r2SCAN run on osmium dioxide (OsO₂) (P2₁/c, monoclinic) finished: average volume per atom = 10 A^3/atom; vs lab value: OsO2 (P42/mnm): volume 10.75 Å³/atom (diffraction)
r2SCAN run on N₄NiTi₃ (P2₁/m, monoclinic) finished: mass density = 5.16 g/cc, E_coh per atom = 6.13 eV atom⁻¹, total DOS at the Fermi energy = 0.31 per eV per atom